Ir3Rh (space group C2/m, monoclinic) by PET-OMAD-S (machine-learned potential) => average volume per atom 13.9 Å3/atom
TaSn3Se8 (space group C2/m) by r²SCAN+D3(BJ) => average volume per atom 26.0 Å3/atom
PtPdSi2 (space group P2_1/m, monoclinic) by PET-OMAD-S (machine-learned potential) => average volume per atom 14.7 Å3/atom
PbSn4Se5 (space group I4/mmm) by MACE-MPA-0 (machine-learned potential) => average volume per atom 28.2 Å3/atom
ordered AlAs0.5Sb0.5 (space group P3m1, trigonal) by DFT (PBE) => average volume per atom 26.7 Å3/atom
WSTe (space group P6_3mc, hexagonal) by PBE+D3(BJ) => average volume per atom 20.3 Å3/atom
Sc3CoC4 (space group Immm, orthorhombic) by PET-OMat-S (machine-learned potential) => average volume per atom 11.1 Å3/atom; vs measured: volume 11.11 Å³/atom (293 K, diffraction)
In3AlTeSe3 (space group P3m1, trigonal) by PBE+D3(BJ) => average volume per atom 29.0 Å3/atom
Al2Ga4P3As3 (space group Cm, monoclinic) by SevenNet-0 (machine-learned potential) => average volume per atom 22.2 Å3/atom
ordered WS0.5Se1.5 (space group C2/m, monoclinic) by r²SCAN+D3(BJ) => average volume per atom 19.9 Å3/atom
AgCuS (silver copper sulfide) (space group Cmcm, orthorhombic) by DFT (PBEsol) => average volume per atom 17.6 Å3/atom; vs measured: volume 18.00 Å³/atom (diffraction)
rock-salt NbC (space group Fm-3m) by DFT (PBE) => average volume per atom 11.3 Å3/atom; vs measured: volume 11.16 Å³/atom (diffraction)
monoclinic zirconia (space group P2_1/c, monoclinic) by PET-OMat-S (machine-learned potential) => average volume per atom 12.0 Å3/atom; vs measured: volume 11.73 Å³/atom (298 K, diffraction)
SnSi2Ge (space group P3m1) by r2SCAN meta-GGA => average volume per atom 24.2 Å3/atom
NiCuIn2 (space group P4/mmm, tetragonal) by SevenNet-0 (machine-learned potential) => average volume per atom 16.3 Å3/atom
BiTa2Ge2Sb (space group P4mm, tetragonal) by DFT (PBEsol) => average volume per atom 19.3 Å3/atom
Al4P3Sb (space group Cm) by GFN1-xTB (tight binding) => average volume per atom 22.1 Å3/atom
Mg4SO3 (space group Pm-3m, cubic) by PET-OMat-S (machine-learned potential) => average volume per atom 12.0 Å3/atom
Pt2Mo-type VNi2 (space group Immm) by DFT-LDA => average volume per atom 10.7 Å3/atom; vs measured: volume 11.57 Å³/atom (diffraction)
K4Br3Cl (space group Pm-3m) by PET-MAD-S 1.6 (machine-learned potential) => average volume per atom 34.9 Å3/atom
ordered Ti0.5Zr0.5O2 (space group I-4m2, tetragonal) by MACE-MPA-0 (machine-learned potential) => average volume per atom 13.4 Å3/atom
AlInB2O6 (space group R-3) by MACE-MPA-0 (machine-learned potential) => average volume per atom 9.4 Å3/atom
GeSSe (space group P3m1, trigonal) by r²SCAN+D3(BJ)-ATM => average volume per atom 21.5 Å3/atom
HfTaSi4 (space group Pmma, orthorhombic) by PET-OMat-S (machine-learned potential) => average volume per atom 15.7 Å3/atom
Sr4Sn2BiSbP4 (space group I4mm) by revPBE => average volume per atom 30.4 Å3/atom
1T-tantalum disulfide (space group P-3m1, trigonal) by optB88-vdW => average volume per atom 19.7 Å3/atom; vs measured: TaS2 (Fmm2): volume 35.06 Å³/atom (diffraction)
ordered Ta0.5Nb0.5N (space group P-6m2, hexagonal) by DFT (PBEsol) => average volume per atom 10.4 Å3/atom
fcc gold by EAM (force field) => average volume per atom 17.9 Å3/atom; vs measured: volume 16.96 Å³/atom (diffraction)
In (space group I-43d) by DFT (PBEsol) => average volume per atom 25.7 Å3/atom; vs measured: In (I4/mmm): volume 26.14 Å³/atom (diffraction)
PbSnO2 (space group P4/nmm, tetragonal) by revPBE+D3(BJ) => average volume per atom 18.8 Å3/atom
MgTe (magnesium telluride) (space group Fm-3m, cubic) by PET-OMAD-S (machine-learned potential) => average volume per atom 25.7 Å3/atom; vs measured: MgTe (P63mc): volume 32.42 Å³/atom (diffraction)
Y3NiPd2Al3 (space group P-6) by MACE-MPA-0 (machine-learned potential) => average volume per atom 19.8 Å3/atom